CaZn2F6 (space group C2/m) / r²SCAN / crystal density: 3.88 g/cm³ / E_coh: 4.25 eV/atom
Y3Ni2CuGa3 (space group P-62m) / r²SCAN / cell volume per atom: 17.9 Å3/atom
Hg1201 (Ba2CuHgO4) (space group No. 123) / r²SCAN / crystal density: 6.88 g/cm³ / E_coh: 4.30 eV/atom
Co3Cu3O8 (space group No. 20) / r2SCAN, by a search for non-collinear orders / net magnetic moment (non-collinear calculation): 0.01 μB per formula unit
LuPbPd2 (space group No. 62) / r²SCAN / net magnetization: 0.00 Bohr magnetons per atom
Al7NiV2 (space group No. 139) / r²SCAN / formation energy: -0.38 eV/atom
1T'-TaTe2 (space group C2/m), no spin / r2SCAN+rVV10 / cell volume per atom: 26.7 Å3/atom [measured: TaTe2 (C2/m): volume = 26.32 Å³/atom (diffraction)]
BrScSe (space group No. 59) / HSEsol / cell volume per atom: 27.7 Å3/atom
CeGa2 (space group P6/mmm) / GGA-PBE / formation energy: -0.59 eV/atom [measured: formation enthalpy = -213.3 kJ/mol (high-temperature direct synthesis calorimetry)]
HNi2Zr2 (space group No. 6) / r²SCAN / formation energy: -0.45 eV/atom
AgCl4Cs2 (space group No. 123) / HSE06 / computed E_g^dir: 1.73 eV
BaP2Se6Sr (space group No. 4), gap: HSE06, wavelength: 589, thickness: 500 / r2SCAN+rVV10 with independent particles and HSE06's gap, where absorption reaches 1 per μm / threshold energy hν for an absorption coefficient of 1 per micron: 3.34 eV
manganese monoxide (MnO) (space group No. 194) / r²SCAN / maximum on-site magnetic moment: 4.17 Bohr magnetons / saturation magnetization: 0.00 T / energy gain of the FM state over the most stable alternative spin configuration: -133 meV per magnetic atom [measured: MnO (Fm-3m): ordered moment = 4.892 μB (for Mn, bulk)]
Cs2F5Pd (space group No. 123) / r²SCAN / cell volume per atom: 22.0 Å3/atom
FO4ThV (space group No. 62) / r²SCAN / formation energy: -3.44 eV/atom
DyIr2Si (space group No. 141) / GGA-PBE (remark: 4f moments left out) / net magnetization: 0.00 Bohr magnetons per atom
chalcopyrite MgSiAs2 (space group I-42d) / HSEsol / computed E_g^dir: 1.70 eV / crystal density: 3.66 g/cm³ / energy above the convex hull of competing phases: -19 meV/atom [measured: optical gap = 1.83 eV (at an unstated temperature)]
barium monofluoride (BaF) (space group No. 225) / GGA-PBE / formation energy: -2.51 eV/atom
As2Eu4O (space group No. 139) / r2SCAN+rVV10 / shear modulus G: 36.2 GPa / Young's modulus: 90 GPa
CdCr2O7 (space group No. 58), treated as non-magnetic / r2SCAN+U / formation energy: -1.57 eV/atom
GdS2 (space group P21/c) / r²SCAN / crystal density: 5.91 g/cm³ / energy above the convex hull of competing phases: 5 meV/atom / E_coh: 5.29 eV/atom [measured: GdS2 (phase not stated): density = 5.98 g/cm³ (x-ray)]
Al2AsSbTe6 (space group No. 6) / r2SCAN+D3 / cell volume per atom: 31.9 Å3/atom
AlB2-type vanadium diboride / GGA-PBE / crystal density: 5.12 g/cm³ / E_coh: 6.71 eV/atom / density of states at the Fermi level: 0.42 per eV per atom [measured: density = 5.05 g/cm³, cohesive energy = 6.334 eV per atom (derived from the formation enthalpy)]
Li2CdGeS4 (space group Pmn21) / GGA-PBE / net magnetization: 0.00 Bohr magnetons per atom